Calculated properties

1. tetragonal MoNi5Be2 (space group I4/mmm): r²SCAN net spin moment 0.00 μB/atom
2. YbIn2S4 (space group Cccm): r²SCAN computed band gap Eg 0.06 eV
3. Th2AuAl3 (space group P6/mmm): r²SCAN shear modulus of elasticity 45 GPa, modulus of elasticity in tension 116 GPa
4. monoclinic NaF3 (space group C2/m): r²SCAN ΔHf -1.47 eV atom⁻¹
5. tetragonal Na2Ti2Sb2O (space group I4/mmm): r²SCAN ΔHf -1.25 eV atom⁻¹
6. beta-diboron trioxide: r2SCAN+rVV10 mass density 3.13 g/cm^3, energy relative to the most stable decomposition products -1607 meV per atom, atomization energy per atom 6.81 eV atom⁻¹; vs experiment: density 3.11 g/cm³ (B2O3-II); B2O3 (hexagonal, P3121): cohesive energy 6.4718 eV per atom (0 K)
7. orthorhombic V6Pd (space group Cmmm): GGA-PBE mass density 6.92 g/cm^3, energy relative to the most stable decomposition products 135 meV per atom, atomization energy per atom 5.09 eV atom⁻¹, density of states at the Fermi level 1.61 per eV per atom
8. tetragonal PaBO4 (space group I41/a): r2SCAN+rVV10 mass density 8.55 g/cm^3, energy relative to the most stable decomposition products 128 meV per atom, atomization energy per atom 7.31 eV atom⁻¹
9. Rb3Au3Sb2 (space group R-3m): HSE computed Eg^dir 1.69 eV
10. monoclinic Mo2SeS3 (space group P21/m): r2SCAN+rVV10 ΔHf -0.93 eV atom⁻¹
11. tetragonal ScAg4 (space group I4/m): GGA-PBE mass density 8.67 g/cm^3, energy relative to the most stable decomposition products -22 meV per atom, atomization energy per atom 3.06 eV atom⁻¹, density of states at the Fermi level 0.39 per eV per atom
12. monoclinic Lu4Fe3O12 (space group C2/m): r²SCAN mass density 8.22 g/cm^3, energy relative to the most stable decomposition products -5 meV per atom, atomization energy per atom 6.17 eV atom⁻¹
13. BaIr4B4 (space group P42/n): r²SCAN computed band gap Eg 0.00 eV
14. monoclinic CsMn3O6 (space group Cm): r²SCAN net spin moment 0.00 μB/atom
15. monoclinic Na2ZnCoO4 (space group Pc): r²SCAN largest atomic magnetic moment 2.96 Bohr magnetons, saturation magnetisation μ_0M_s 0.00 T, energy change from FM to the most stable non-FM ordering -23 meV per magnetic atom
16. rhombohedral In4SnTeSe4 (space group R3m): r2SCAN+rVV10 mean atomic volume 30.9 Å³/atom
17. rhombohedral ZnHf3P2N8 (space group R-3m): r²SCAN mass density 8.55 g/cm^3, atomization energy per atom 5.62 eV atom⁻¹, density of states at the Fermi level 0.16 per eV per atom
18. hexagonal Cs2KAs (space group P63/mmc): r2SCAN+rVV10 ΔHf -0.48 eV atom⁻¹
19. trigonal Mg2Mn2AsBr5 (space group P-3m1): r2SCAN+U+rVV10 net spin moment 0.00 μB/atom
20. Ag2MgTe2 (space group P-3m1): r²SCAN ΔHf -0.44 eV atom⁻¹
21. rhombohedral YSc(BO3)2 (space group R-3): r²SCAN shear modulus of elasticity 70 GPa, modulus of elasticity in tension 184 GPa
22. orthorhombic LaNiO3 (space group Pnma): r2SCAN+U mass density 7.16 g/cm^3, energy relative to the most stable decomposition products -41 meV per atom, density of states at the Fermi level 0.13 per eV per atom; vs experiment: LaNiO3 (perovskite, R-3c): density 7.212 g/cm³ (from unit-cell volume)
23. cubic Fe2TiSi (space group Fm-3m), compare: mixture: PBE against the same mixture PBE energy relative to the mixture of competing phases -135 meV per atom
24. tetragonal lanthanum oxide fluoride: GGA-PBE mean atomic volume 16.4 Å³/atom; vs experiment: volume 16.32 Å³/atom (diffraction)